DFT results

At the r2SCAN+U level, AgMo2O7 [P-1] shows a bulk modulus of 44 GPa.
According to r2SCAN+rVV10, YBiAsCl₃ [P3̄, No. 147] has a bulk modulus of 16 GPa.
According to r2SCAN, Sr₅In [Cmcm, No. 63] has a bulk modulus of 15 GPa.
According to r2SCAN+U, Zn₃V₂O₈ [P2₁/c, No. 14] has a bulk modulus of 67 GPa. Experimentally, Zn3V2O8 (Cmce) has a bulk modulus of 115 GPa (powder, high-pressure XRD to 15 GPa).
At the r2SCAN level, La₃CBi [Cmmm, No. 65] shows a bulk modulus of 53 GPa.
At the r2SCAN level, ordered TiGa₀.₅Al₀.₅ [P4/mmm, No. 123] shows a bulk modulus of 125 GPa.
At the r2SCAN level, Mg₂Sn₃O₈ [P4₃32, No. 212] shows a bulk modulus of 110 GPa.
At the r2SCAN level, K6Sc7Zr14O14N14 [R3] shows a bulk modulus of 148 GPa.
At the r2SCAN level, Ti₄Pt₁₅Bi [R3̄m, No. 166] shows a bulk modulus of 205 GPa.
At the r2SCAN level, Ta₄Ni₃IrPt₄ [Pm, No. 6] shows a bulk modulus of 251 GPa.
At the r2SCAN level, ZrSn₃O₈ [P4̄2₁m, No. 113] shows a bulk modulus of 208 GPa.
According to r2SCAN, Hf₄TlC₂Bi₃ [P3̄m1, No. 164] has a bulk modulus of 49 GPa.
According to r2SCAN, K₅Ti₃ON₅ [Ima2, No. 46] has a bulk modulus of 45 GPa.
According to r2SCAN, TlGa9(OH)10F20 [P-1] has a bulk modulus of 72 GPa.
At the r2SCAN level, HfTaO₃N [P2₁/c, No. 14] shows a bulk modulus of 255 GPa.
At the r2SCAN+U level, Ge₇V₃O₂₀ [Cmmm, No. 65] shows a bulk modulus of 255 GPa.
At the r2SCAN+rVV10 level, Rb₅Gd₂Sc₃O₁₀ [C2/m, No. 12] shows a bulk modulus of 99 GPa.
At the r2SCAN level, Y₂Co₃Al₉ [Cmcm, No. 63] shows a bulk modulus of 120 GPa.
At the r2SCAN level, Ca₂B₂O₅ [P1̄, No. 2] shows a bulk modulus of 91 GPa.
At the LDA level, ScTiPd₂Sn₂ [P4̄m2, No. 115] shows a bulk modulus of 127 GPa.
At the r2SCAN level, σ-Nb₂Al shows a bulk modulus of 167 GPa.
According to r2SCAN, BaTiO₃ [Cmcm, No. 63] has a bulk modulus of 76 GPa. In the lab, BaTiO3 (P4mm) shows a bulk modulus of 161.92 GPa.
According to r2SCAN+rVV10, Rb₄NaVWO₄F₈ [P2₁/m, No. 11] has a bulk modulus of 40 GPa.
According to r2SCAN, ZnCo₂N₂ [C2/m, No. 12] has a bulk modulus of 108 GPa.
At the r2SCAN level, Bi₂Sc₄N₃ [P3̄m1, No. 164] shows a bulk modulus of 64 GPa.
According to r2SCAN+rVV10, KRhTe [P4/nmm, No. 129] has a bulk modulus of 26 GPa.
At the r2SCAN+rVV10 level, Mg₁₂Zn₂AlMoTe₁₆ [I4̄2m, No. 121] shows a bulk modulus of 40 GPa.
According to r2SCAN, TiMo3N3 [Pm-3m] has a bulk modulus of 329 GPa.
At the r2SCAN level, BaRuO₃ [Pn3̄, No. 201] shows a bulk modulus of 136 GPa.
At the r2SCAN level, Sc5CN4 [I4/m] shows a bulk modulus of 201 GPa.
At the r2SCAN+rVV10 level, OsGa₂ [Fddd, No. 70] shows a bulk modulus of 208 GPa.
According to r2SCAN, ScTaN [P4/nmm] has a bulk modulus of 190 GPa.